Benchmark for (C4N2S6F4)(AsF6)2 (P-1)

Volume. Measurements give 14.55 Å³/atom (173 K, diffraction). Calculations give 13.75 Å³/atom with r2SCAN+rVV10.